{"formula": "Ho6MgBi2", "sg": "P-62m", "case": "face: (0 0 1)", "xc": "a learned potential, on slabs that it relaxed and DFT didn't", "weighted surface energy ⟨γ⟩ from the Wulff construction (slabs optimised with an ML potential, not with DFT) [J/m2]": 1.01, "relative area of the predominant {hkl} family on the equilibrium crystal shape (ECS), from MLIP-optimized slabs without DFT reoptimization [%]": 42, "equilibrium morphology flatness from MLFF-optimised slabs without DFT re-optimisation": 1, "Wulff shape elongation (MLIP-relaxed slabs, no DFT relaxation)": 1, "Wulff particle sphericity Ψ (surface slabs relaxed by a machine-learning force field, not DFT)": 0.96, "{001} contribution to the surface area of the equilibrium crystal shape (ECS), from slabs optimized with an ML potential rather than DFT [%]": 7}
{"formula": "Ir10Au22Be15", "sg": "P2/m", "xc": "r²SCAN", "density ρ [g/cm^3]": 16.27, "signed distance to the hull of all other phases (positive above) [meV/atom]": 9, "E_coh [eV per atom]": 4.65, "DOS at the Fermi level [per eV per atom]": 0.21}
{"formula": "FeAsO4", "sg": "P3121", "expt.": "FeAsO4 (P21/c): formation enthalpy -899 kJ/mol (298.15 K, calorimetry)", "xc": "r2SCAN+U", "formation enthalpy [eV per atom]": -1.52}
{"formula": "TlLuF6", "sg": "R-3", "xc": "r²SCAN", "volume [A^3/atom]": 17.1}
{"formula": "CaAl2C2", "sg": "P-3m1", "xc": "an optimally tuned hybrid", "calculated band gap [eV]": 1.65}
{"formula": "NbMo2O8F(001)", "sg": "P21/m", "xc": "r2SCAN+rVV10", "semilocal IP [eV]": 8.96, "electron affinity Eea calculated with a semilocal XC functional [eV]": 6.25}
{"formula": "Zn2GaPN4", "sg": "P21", "xc": "r²SCAN", "rigidity modulus [GPa]": 107, "E [GPa]": 272}
{"formula": "SrGeO3", "sg": "I41/a", "expt.": "SrGeO3 (cubic perovskite, Pm-3m): band gap 2.8 eV", "xc": "HSE", "calculated band gap [eV]": 4.02}
{"formula": "SrCa5Ge2Se4S4", "sg": "Cm", "xc": "r2SCAN+rVV10", "hydrogenic donor binding energy [meV]": 28.9, "donor Bohr radius [angstrom]": 17.8, "static permittivity εs in the screened Coulomb potential of a point charge": 13.6}
{"formula": "Cs3LaF6", "sg": "Ia-3", "xc": "r2SCAN+rVV10", "bulk elastic modulus [GPa]": 26}
{"formula": "CuBeGePN4", "sg": "I-4", "xc": "r²SCAN", "volume [A^3/atom]": 9.3}
{"formula": "Li29Mg6Ni4", "sg": "I4/mmm", "xc": "r²SCAN", "bulk elastic modulus [GPa]": 19}
{"formula": "CuAl2Sn2As5", "sg": "C2", "xc": "r²SCAN", "density ρ [g/cm^3]": 4.97, "signed distance to the hull of all other phases (positive above) [meV/atom]": 16, "E_coh [eV per atom]": 3.48}
{"formula": "Ti5BSb3", "sg": "P63/mcm", "xc": "GGA-PBEsol", "bulk elastic modulus [GPa]": 132}
{"formula": "Ni4RuAlTe2", "sg": "I4/mmm", "xc": "r²SCAN", "rigidity modulus [GPa]": 22, "E [GPa]": 54}
{"formula": "Pd2Al5", "sg": "I4/mmm", "xc": "GGA-PBEsol", "density ρ [g/cm^3]": 5.44, "signed distance to the hull of all other phases (positive above) [meV/atom]": 88, "DOS at the Fermi level [per eV per atom]": 0.33}
{"formula": "YSc2TlN", "sg": "P4/mmm", "xc": "r²SCAN", "formation enthalpy [eV per atom]": -1.15}
{"formula": "RhPt5(0001)", "sg": "P-3m1", "xc": "r²SCAN", "surface energy γ [J/m2]": 1.52}
{"formula": "Cs20RhAs3S16F8", "sg": "Amm2", "xc": "HSEsol", "magnetization M [Bohr magnetons per atom]": 0.00}
{"formula": "TiTa2Co2CuInSn2(130)", "sg": "Imm2", "case": "NM calculation", "xc": "r²SCAN", "work function [eV]": 3.83}
{"formula": "Ti16Ga7C8Cl", "sg": "P-6m2", "xc": "GGA-PBEsol", "formation enthalpy [eV per atom]": -0.86}
{"formula": "Mg3SiPo", "sg": "R-3m", "xc": "r2SCAN+rVV10", "magnetization M [Bohr magnetons per atom]": 0.00}
{"formula": "Mn3V2O10", "sg": "C2/m", "xc": "r2SCAN+rVV10", "bulk elastic modulus [GPa]": 44}
{"formula": "W9Si18N36F", "sg": "P-6m2", "xc": "r²SCAN", "magnetization M [Bohr magnetons per atom]": 0.00}
{"formula": "Cu29Se16", "sg": "P1", "xc": "PET-MAD corrected by r2SCAN, by classical dynamics", "log₁₀ D*_Cu (600 K, perfect crystal, value or upper limit) [log₁₀ of cm²/s]": -5.28}
{"formula": "Cs2NiTe2(111)", "sg": "Cmmm", "case": "NM calculation", "xc": "r2SCAN+rVV10", "surface energy γ [J/m2]": 0.41}
{"formula": "RuInGa2", "sg": "P42/mnm", "xc": "r2SCAN+rVV10", "density ρ [g/cm^3]": 7.89, "signed distance to the hull of all other phases (positive above) [meV/atom]": 61, "E_coh [eV per atom]": 4.13, "DOS at the Fermi level [per eV per atom]": 0.06}
{"formula": "CaScSe2", "sg": "R-3m", "xc": "GGA-PBEsol", "bulk elastic modulus [GPa]": 70}
{"formula": "RbNaCu2O4", "sg": "Pnma", "xc": "HSE", "calculated band gap [eV]": 2.77}
{"formula": "rhombohedral perovskite BiAlO3", "xc": "HSE", "calculated lowest direct bandgap [eV]": 4.14, "calculated band gap including spin-orbit coupling [eV]": 3.71}
{"formula": "Mg2Nb2CSe2Cl2(0001)", "sg": "P-3m1", "xc": "r2SCAN+rVV10", "surface energy γ [J/m2]": 0.12}
{"formula": "Ga12SbAs2P9", "sg": "I222", "xc": "r2SCAN+rVV10", "bulk elastic modulus [GPa]": 84}